L12 TiIr3 (Pm-3m): calculated and measured properties

Volume
- calculated, vdW-DF-C09: 14.14 Å³/atom
- calculated, MS-B86bl: 14.11 Å³/atom
- calculated, rev-vdW-DF2: 14.32 Å³/atom
- calculated, DFT (r2SCAN): 14.28 Å³/atom
- calculated, optPBE-vdW: 14.72 Å³/atom
- calculated, r2SCAN+rVV10: 14.16 Å³/atom
- calculated, SOGGA: 13.97 Å³/atom
- calculated, DFT (PBEsol): 14.08 Å³/atom
- calculated, PET-OMAD-S (machine-learned potential): 14.06 Å³/atom
- calculated, SevenNet-0 (machine-learned potential): 14.57 Å³/atom
- calculated, vdW-DF3-opt1: 14.24 Å³/atom
- calculated, DFT (PBE): 14.54 Å³/atom
- calculated, hybrid DFT (HSE06): 14.1 Å³/atom
- calculated, DFT-LDA: 13.82 Å³/atom
- lab: 14.21 Å³/atom (diffraction)
- lab: 14.36 Å³/atom (diffraction)

Lattice constant a
- calculated, DFT (PBEsol): 3.834 Å
- calculated, DFT (r2SCAN): 3.851 Å
- lab: 3.847 Å (L1_2)
- lab: 3.845 Å (AuCu3 type)